Computed values

LDA predicts that RbNaMg2As2 (P4mm) has a calculated direct band gap of 0.832 eV.
r2SCAN+rVV10 predicts that RbScGeCl6 (P312, trigonal) (-2.25% biaxial strain in the (10-10) plane, other dimensions held) has a calculated direct band gap of 3.341 eV.
LDA gives Sb2S2Se (R-3m, rhombohedral) a calculated direct band gap of 0.534 eV. Experimentally, Sb2S2Se (alloy, Pnma) has a band gap of 1.42 eV (film, optical transmission).
GLLB-SC gives SrAs2O6 (P-31m) (on the lattice of HgAs2O6) a calculated direct band gap of 6.304 eV.
HSE06 predicts that NaAlSe2 (I4/mcm, tetragonal) has a calculated direct band gap of 3.648 eV.
r²SCAN gives Li4Sr3SnPbN6 (Cm, monoclinic) a calculated direct band gap of 1.377 eV.
RS-DDH+SOC gives K2Li2TiSe4 (C222, orthorhombic) a calculated direct band gap of 3.402 eV.
rev-vdW-DF2 gives ZrHf2S2Se4 (C2, monoclinic) a calculated direct band gap of 1.165 eV.